Computed values

Crystal & Symmetry & System & Theory & Remark & Result & experiment \\
\hline
BaCu₃Ru₄O₁₂ & No. 204 & - & PBE & - & magnetic moment 0.17 μB per atom & - \\
BiTeCl & P63mc & +2% biaxial strain in the (0001) plane & PBE+D3(BJ) & - & lattice constant a 4.329 Å; lattice constant c 12.15 Å; density 6.265 g/cm³; mean distance to the nearest neighbour 3.002 Å; shortest distance from Bi to its first shell of neighbours 2.985 Å; longest distance from Bi to its first shell of neighbours 3.035 Å & BiTeCl (hexagonal layered low-pressure phase, P63mc): a = 4.245, c = 12.399 Å (single crystal, single-crystal XRD) \\
Na₆SiS & No. 187 & - & PET-OMat-S (machine-learned potential) & - & volume 25.7 Å³ per atom & - \\
ordered Zr₀.₅Ti₀.₅Si & No. 47 & - & MACE-MPA-0 (machine-learned potential) & - & bulk modulus 116 GPa & - \\
InB5As6 & Amm2 & at 1.5 GPa & rev-vdW-DF2 & - & longest distance from As to its first shell of neighbours 2.088 Å; change in volume -4.999 % & - \\
Al₅B₂P₇ & No. 44 & - & PBEsol & - & calculated smallest direct gap 0.783 eV & - \\
Mg2CdHg3O6 & R3 & - & PBEsol & - & density 7.876 g/cm³; mean distance to the nearest neighbour 2.064 Å; lattice constant a 5.981 Å; lattice constant c 17.54 Å; mean distance from the Hg site to its 4 nearest neighbours 2.242 Å & - \\
WReSe₄ & No. 187 & at 1 gigapascals & PBE+D3(BJ) & - & volume 19.2 Å³ per atom & - \\
GaAlP2 & P3m1 & +1.5% uniaxial strain along [11-20], other dimensions held & optB88-vdW & - & hole mass (harmonic mean over directions) 0.301 m_e & - \\
ZrN & No. 194 & - & r2SCAN & without LO-TO splitting & highest zone-center phonon 467 cm⁻¹ & - \\
TaNbCo₃Cu₃ & No. 187 & under biaxial strain of +2.4% in the (112̄0) plane, other dimensions fixed & PBEsol & - & density of states within about 0.2 eV of the Fermi level 0.838 states/eV per atom; energy relative to the unstrained cell 21.34 meV/atom; mean in-plane stress, positive in tension 10.97 GPa & - \\
GaAlS₃ & No. 9 & biaxial ε_∥ = -1.5%, (001) plane & PBE & - & hole mass (harmonic mean over directions) 1.398 m_e & - \\
ordered Ge₀.₅Si₀.₅O₂ & No. 4 & biaxial ε_∥ = +1.6%, (001) plane & PBEsol & - & energy relative to the unstrained cell 0.515 meV/atom; mean in-plane stress, positive in tension 0.704 GPa & - \\
Ti4S5Se3 & P3m1 & P3m1 order with 10% unlike pairs & rev-vdW-DF2 & doubtful: it includes the strain energy of another functional's geometry & formation energy -1.20 eV per atom & - \\
WSSe & P-3m1 & - & HSE06@PBE & - & calculated band gap 1.16 eV & WSSe (P3m1): optical gap = 1.89 eV (film, 1 layer, 4 K, reflectance contrast and photoluminescence) \\
YAl₄N₅ & No. 12 & - & r2SCAN & - & lowest optical phonon at the zone centre (negative if imaginary) 182.5 cm⁻¹ & - \\
kyanite (Al₂SiO₅) & No. 2 & at 3 gigapascals & r2SCAN & - & electron effective mass 0.42 electron masses & - \\
HfMoN₂ & No. 187 & - & PW91 & - & density of states within about 0.2 eV of the Fermi level 0.425 states/eV per atom; mean Fermi velocity 4.445 10⁵ m/s & - \\
CuBr & - & isolated sheet & PBE & doubtful & lattice constant a 3.887 Å & - \\
MoSSe & - & sheet, +3% biaxial strain in its plane & PBEsol & - & ionization energy 5.58 eV & - \\
InS & - & isolated sheet, biaxial in-plane strain ε = -1% & PBE & - & hole mass (harmonic mean over directions) 0.601 m_e & - \\
Ti₃Ge₃S₂O₂ & No. 5 & - & LDA & doubtful: it includes the strain energy of another functional's geometry & formation energy -1.16 eV per atom & - \\
In10GaSn & C2 & - & PBE & - & formation energy 0.02 eV per atom & - \\
A15 Ti₃Au & - & biaxial ε_∥ = +1.6%, (001) plane & PET-MAD-S 1.6 (machine-learned potential) & - & volume 17.0 Å³ per atom & unstrained Ti3Au (Pm-3n): volume = 16.54 Å³/atom (diffraction) \\